1. Sr<sub>2</sub>NiAuP<sub>2</sub> in P-6m2: r2SCAN absolute value of eQV_zz/h at the gold nucleus 690 MHz, highest nuclear quadrupole resonance frequency of gold 345 MHz
2. silver tungstate in Pnn2, on the r2SCAN structure: G₀W₀@r2SCAN, plus r2SCAN's shift by spin-orbit coupling computed band gap 3.19 eV [lab value: optical gap = 3.22 eV (at an unstated temperature, on a commercial sample)]